Formula & Space group & Method & Atomic volume [Å3/atom] & lab value \\
\hline
NaCaGd2AlTiO8 & P-421m & DFT (r2SCAN) & 12.1 & - \\
Mg₂₁N₃₀Ta₁₀ & Cm & DFT (r2SCAN) & 10.5 & - \\
Rb2TeO4 & C2/m & DFT (r2SCAN) & 20.9 & - \\
Bi₂HfO₁₂Sc₂Sn & Cmm2 & r2SCAN+rVV10 & 12.6 & - \\
BiO₇Tb₃ & Cmcm & hybrid DFT (HSE06) & 13.9 & - \\
Cl₃CuK₂ & Pnma & r2SCAN+rVV10 & 24.9 & - \\
NaTi2N3 & Cmc21 & DFT (r2SCAN) & 13.4 & - \\
In3W4Se11 & P321 & vdW-DF3-opt2 & 23.8 & - \\
O₃Sc₂ & Pna2₁ & hybrid DFT (HSE06) & 12.3 & O3Sc2 (Ia-3): volume = 11.80 Å³/atom (diffraction) \\
Co₂N₃Ta & Cmc2₁ & DFT (r2SCAN) & 12.0 & - \\
F₂Te₃Th₂ & R3m & DFT (r2SCAN) & 27.7 & - \\
GeNi₂Se & Pmma & r2SCAN+rVV10 & 14.3 & - \\
BiCuI₂O & R3m & HSE06+D3 & 24.6 & - \\
pyrochlore O₇Pt₂Y₂ & - & r2SCAN+rVV10 & 11.9 & - \\
AcNaSe₂ & R-3m & PBE0 & 30.6 & - \\
GeO₄Zr & I4₁/a & DFT (PBEsol) & 10.4 & volume = 10.41 Å³/atom (diffraction) \\
Po₃Y₂ & R-3m & DFT (r2SCAN) & 38.2 & - \\
La2EuZnO5 & I4/mcm & DFT (r2SCAN) & 14.7 & - \\
Sc3V7C8 & I4/m & DFT (PBEsol) & 10.7 & - \\
Cs₁₁O₃Te₂ & R-3c & r2SCAN+rVV10 & 46.0 & - \\
In4As3P & P-43m & r2SCAN+rVV10 & 27.4 & - \\
Ni2RuWRe2O11F & Amm2 & DFT (r2SCAN) & 10.8 & - \\
Ni₃Si₅Tm₂ & Ibam & DFT (r2SCAN) & 14.5 & - \\
N₄Nd₃Ta & C2/c & DFT (r2SCAN) & 14.9 & - \\